Crystal & Space group & Case & experiment & Theory & Remark & Result \\
\hline
Ga$_2$BAs$_3$ & #44 & on the lattice of Ga2BP3 & - & PET-MAD-S 1.6 (machine-learned potential) & without LO-TO splitting & highest Γ-point phonon frequency 698 cm-1 \\
Sn3S2Se4 & P3m1 & - & - & HSE06+D3(BJ) & without LO-TO splitting & highest Γ-point phonon frequency 338 cm-1 \\
dinickel boride & #140 & -1% biaxial strain in the (001) plane & - & optB88-vdW & - & electronic DOS in a window of about ±0.2 eV centered on the Fermi energy 0.579 states/eV per atom \\
Y2PdAg & P4/mmm & -2% biaxial strain in the (110) plane & - & HSE & doubtful & electronic DOS in a window of about ±0.2 eV centered on the Fermi energy 0.568 states/eV per atom; mean Fermi speed 6.581 10⁵ m/s \\
ordered Mg$_{0.25}$Cd$_{0.75}$Te$_{0.25}$S$_{0.5}$Se$_{0.25}$ & #6 & - & - & optB88-vdW & doubtful: it includes the strain energy of another functional's geometry & mixing energy relative to MgCd$_3$S$_3$Se and MgCd$_3$Te$_3$Se in the Pm structure 20.93 meV atom⁻¹ \\
MgYAgCu & #216 & - & - & GGA-PBEsol & - & calculated bandgap energy 0.00 eV \\
Ni$_3$SnN & #221 & - & - & LAK & - & calculated bandgap energy 0.00 eV \\
Zr$_4$CN & #65 & +1% biaxial strain in the (010) plane & - & r²SCAN & - & electronic DOS in a window of about ±0.2 eV centered on the Fermi energy 0.544 states/eV per atom; strain energy E$_s$ 3.697 meV atom⁻¹; average in-plane stress (tensile positive) 3.539 GPa \\
Zr$_2$TiRh$_9$ & #164 & - & - & r²SCAN & - & E$_f$ -0.71 eV per atom \\
ordered Cd$_{0.2}$Zn$_{0.8}$Se$_{0.8}$Te$_{0.2}$ & #160 & at 1.5 GPa & - & r²SCANh+SOC & - & calculated direct band gap 0.506 eV \\
Cd2Zn3S3Se2 & Imm2 & +2% biaxial strain in the (010) plane & - & HSE & - & calculated direct band gap 2.094 eV \\
La$_2$In$_2$O$_2$Se$_3$S & #26 & - & - & r²SCAN & - & lowest optical phonon frequency at Γ (imaginary shown as negative) -40.62 cm-1 \\
MgScTi & P3m1 & - & - & PET-MAD-S 1.6 (machine-learned potential) & without LO-TO splitting & highest Γ-point phonon frequency 240 cm-1 \\
Al$_3$NP$_2$ & #21 & - & - & PET-OMAD-S+D3(BJ) (machine-learned potential) & - & Debye temperature from elastic wave velocities 570.5 K \\
Li2ScTlS2Se2 & P1 & - & - & HSE & - & calculated bandgap energy 2.52 eV \\
Ba2SbAsO6 & Fm-3m & - & - & HSE & doubtful: two programs disagree under PBEsol & largest normal-mode wavenumber at the simulation cell's Brillouin-zone center 635.5 cm-1 \\
ZnAlAsS & #160 & -3.6% biaxial strain in the (0001) plane & - & r²SCAN & - & cell volume per atom 20.1 Å3/atom \\
VPd$_5$Zn & #123 & - & - & r²SCAN & - & ρ$_{calc}$ 10.17 g/cc; mean nearest-neighbour distance 2.576 Å; cell length a 3.929 Å; lattice parameter c 6.858 Å; ⟨d⟩ from the V site to its 12 NNs 2.717 Å \\
CdAlSbSe & R3m & - & - & GGA-PBEsol & - & incompressibility 52 GPa \\
MnRu$_2$Sn & #123 & - & MnRu2Sn (Fm-3m): ordered moment 3.4 μB (for Mn, 15 K, neutron powder diffraction) & SCAN+rVV10 & - & electronic DOS in a window of about ±0.4 eV centered on the Fermi energy 0.502 states/eV per atom; spin polarization near the Fermi level 43.90 %; highest spin moment of any atom 3.688 Bohr magnetons \\
Mg$_3$Hg$_4$S$_5$Se$_2$ & #160 & - & - & r²SCAN & - & average electron effective mass 0.10 m0 \\
Mg$_2$Hf$_2$GeO$_8$ & #5 & - & - & GGA-PBEsol & - & incompressibility 131 GPa \\
KYS$_2$ & #164 & on the lattice of KBiS2 & - & M11-L & - & onset of the high-absorption region (α ≥ 10/μm) 3.421 eV; reflectance at 589 nm 16.83 %; n(589 nm) 2.392; k (589 nm) 0.000; n(193 nm) 1.798; k (193 nm) 1.343 \\
HfTi$_2$Mo & #71 & - & - & r²SCAN & - & E$_f$ -0.06 eV per atom \\